DFT results

At the r²SCAN+rVV10 level, MgCd₂Zn₂O₅ in No. 160 (biaxially strained by -1% in the (101̄0) plane) shows a volume of 13.2 Å³/atom.
According to DFT-HSE06, FrLiCuPo₂ in No. 119 has a volume of 32.9 Å³/atom.
According to DFT-PBEsol, Li₂BaSrAs₂ in No. 164 has a volume of 24.7 Å³/atom.
At the PET-OMat-S (machine-learned potential) level, Cs₄Au₂BiSb in No. 38 shows a volume of 45.3 Å³/atom.
According to optB86b-vdW, TiZn2 in P-3m1 has a volume of 14.8 Å³/atom. In the lab, TiZn2 (P63/mmc) shows a volume of 15.19 Å³/atom (diffraction).
According to r²SCAN+SOC, W₂IrRu in No. 123 has a volume of 14.8 Å³/atom.
According to PET-MAD-S 1.6 (machine-learned potential), Pd₉MgZn₂ in No. 164 has a volume of 14.7 Å³/atom.
According to PET-OMAD-S (machine-learned potential), AgCuAl₂O₄ in No. 187 (biaxially strained by -0.5% in the (0001) plane) has a volume of 10.4 Å³/atom.
At the DFT-r2SCAN level, RbLiSnCl6 in P312 shows a volume of 30.1 Å³/atom.
According to DFT-r2SCAN, NaBaLaI6 in P3 has a volume of 39.0 Å³/atom.
At the DFT (LDA) level, CsCl-type RhIn in Pm-3m (+1.6% biaxial strain in the (110) plane) shows a volume of 16.1 Å³/atom. Measurements on unstrained RhIn (Pm-3m) find a volume of 16.32 Å³/atom (diffraction).
According to DFT-HSE06, Li2KI3 in P-4m2 (at 4 GPa) has a volume of 29.3 Å³/atom.
According to rVV10, BiAsSe₃ in No. 160 has a volume of 26.9 Å³/atom.
At the GFN1-xTB (tight binding) level, GaAlP₂ in No. 160 (pressurized to 6 GPa) shows a volume of 20.4 Å³/atom.
According to mBEEF, KAuTe in No. 216 has a volume of 29.8 Å³/atom. Measurements on KAuTe (P63/mmc) find a volume of 30.36 Å³/atom (diffraction).
According to GFN1-xTB (tight binding), Zr4S5Se3 in Pm (remark: doubtful: it relaxed to a cell whose proportions differ from the given one's by over 8%) has a volume of 22.8 Å³/atom.
According to r²SCAN+SOC, Zr3VC4 in Cmmm has a volume of 12.0 Å³/atom.
According to DFT-HSE06, Cu₅Ga in No. 65 (biaxially strained by +1% in the (001) plane) has a volume of 12.5 Å³/atom.
According to DFT-PBEsol, CdZn₂SSe₂ in No. 119 has a volume of 23.0 Å³/atom.
At the DFT-PBEsol level, MoRuRhPt in No. 47 shows a volume of 14.1 Å³/atom.
According to DFT-HSE06, SrCaS₂O₈ in No. 164 has a volume of 15.0 Å³/atom.
According to PET-OMat-S (machine-learned potential), LuAgSeTe in No. 166 has a volume of 26.6 Å³/atom.
At the MACE-MPA-0 (machine-learned potential) level, HfMg₅ in No. 10 shows a volume of 22.3 Å³/atom.
According to r²SCAN0, RbIn₂ClBr₂ in No. 139 has a volume of 36.6 Å³/atom.
According to MACE-MPA-0 (machine-learned potential), ScNbP₂ in No. 166 has a volume of 16.9 Å³/atom.
According to DFT-r2SCAN, Sr₂HfS₄ in No. 55 (uniaxially strained by -0.5% along [010]) has a volume of 24.9 Å³/atom.
At the DFT-PBEsol level, WB2 in Pmmn shows a volume of 9.4 Å³/atom. Measurements on WB2 (P6/mmm) find a volume of 8.03 Å³/atom (diffraction).
According to WC, vacancy-ordered double perovskite Rb2PdBr6 in Fm-3m has a volume of 30.7 Å³/atom. Experimentally, it has a volume of 27.94 Å³/atom (diffraction).
At the MS-B86bl level, CdSe in Fm-3m (+2% biaxial strain in the (001) plane) shows a volume of 23.9 Å³/atom. Experiment gives unstrained CdSe (P63mc) a volume of 28.05 Å³/atom (diffraction).
At the DFT-r2SCAN level, InAl₄P₃As₂ in No. 160 shows a volume of 22.5 Å³/atom.
According to r²SCAN+rVV10, Ni₆SiGa in No. 123 has a volume of 10.6 Å³/atom.
According to DFT-HSE06, Ta2WTi in Fm-3m has a volume of 17.1 Å³/atom.